First-principles data

Cu2MnSiS4 in I-42m / DFT-HSE06 / calculated max. energy gap near EF: 2.463 eV / calculated gap between the highest occupied and lowest unoccupied levels: 2.463 eV / maximum local spin moment: 4.447 μ_B; vs expt.: Cu2MnSiS4 (Pmn21): ordered moment = 4.1 μB (for Mn, 2 K, neutron powder diffraction)
InGa3P3Sb in Pmm2 / B1WC / calculated max. energy gap near EF: 0.667 eV / calculated gap between the highest occupied and lowest unoccupied levels: 0.667 eV
TiSn3SSe7 in P3m1 / DFT-HSE06 / calculated max. energy gap near EF: 0.766 eV / calculated gap between the highest occupied and lowest unoccupied levels: 0.766 eV
KMgTlSiTe4 in I222, Br substituting for Te, 1 in 16 / DFT-r2SCAN / calculated max. energy gap near EF: 0.845 eV / calculated gap between the highest occupied and lowest unoccupied levels: 0.845 eV
zinc-blende SiGe in F-43m, Li_Si center, 1 of 27 replaced / r2SCAN+rVV10 (remark: doubtful: the moment doesn't fit the electron count, so bands are partly filled on this k-mesh) / calculated max. energy gap near EF: 0.226 eV / calculated gap between the highest occupied and lowest unoccupied levels: 0.000 eV; vs expt.: Si0.5Ge0.5 (alloy, amorphous): optical gap = 1.43 eV (film, hydrogenated a-Si,Ge:H, about 50 at.% Ge, magnetron sputtered, Tauc plot)
Ba3NiGe2O8 in P-3m1, N substituting for O (5-fold site), 1 in 16 / DFT-PBEsol / calculated max. energy gap near EF: 1.198 eV / calculated gap between the highest occupied and lowest unoccupied levels: 0.000 eV
α-cristobalite germanium oxide, Sb_Ge center, 1 of 8 replaced / HISS / calculated max. energy gap near EF: 2.470 eV / calculated gap between the highest occupied and lowest unoccupied levels: 2.309 eV / total spin magnetic moment of the cell: 1 μ_B / maximum local spin moment: 0.227 μ_B; vs expt.: undoped GeO2 (rutile, P42/mnm): band gap = 4.68 eV
ZrSn3S8 in P3m1 / HSE06+D3 / calculated max. energy gap near EF: 1.921 eV / calculated gap between the highest occupied and lowest unoccupied levels: 1.921 eV
H2CuSe2O6 in P21/c, Li_Cu center, 1 of 4 replaced / LC-ωPBE (remark: not the ground state; doubtful) / calculated max. energy gap near EF: 5.305 eV
SrCaMgPSb in Cc, neutral Mg-on-Sr antisite, 30-atom cell / DFT-r2SCAN / calculated max. energy gap near EF: 1.215 eV / calculated gap between the highest occupied and lowest unoccupied levels: 1.215 eV
stannite-type Cu2HgGeS4, Ag_Hg center, 1 of 4 replaced / DFT-HSE06 / calculated max. energy gap near EF: 1.190 eV / calculated gap between the highest occupied and lowest unoccupied levels: 0.000 eV; vs expt.: undoped Cu2HgGeS4 (high-temperature orthorhombic, Pmn21): band gap = 1.6 eV
LiCNS in Pnma, neutral C_S center, 32 atoms/cell / B1WC (remark: doubtful) / calculated max. energy gap near EF: 2.363 eV
15R-carborundum in R3m, Mo_Si center (site 5 of 5), doped with 2.86% molybdenum / DFT-HSE06 / calculated max. energy gap near EF: 1.765 eV / calculated gap between the highest occupied and lowest unoccupied levels: 1.765 eV / total spin magnetic moment of the cell: 2 μ_B / maximum local spin moment: 1.159 μ_B; vs expt.: undoped SiC (15R, R3m): band gap = 2.9 eV (300 K)
Sr3Ga3Ge2NbO14 in P321, Co substituting for Ga, 1 in 6 / DFT-HSE06 / calculated max. energy gap near EF: 3.638 eV
Sr3V2AsO7 in Cm, pair in the middle configuration / DFT-HSE06 / calculated max. energy gap near EF: 0.635 eV / calculated gap between the highest occupied and lowest unoccupied levels: 0.000 eV / total spin magnetic moment of the cell: 2 μ_B / maximum local spin moment: 0.511 μ_B
RbSnCl3 in R-3 / vdW-DF2 / calculated max. energy gap near EF: 3.443 eV / calculated gap between the highest occupied and lowest unoccupied levels: 3.443 eV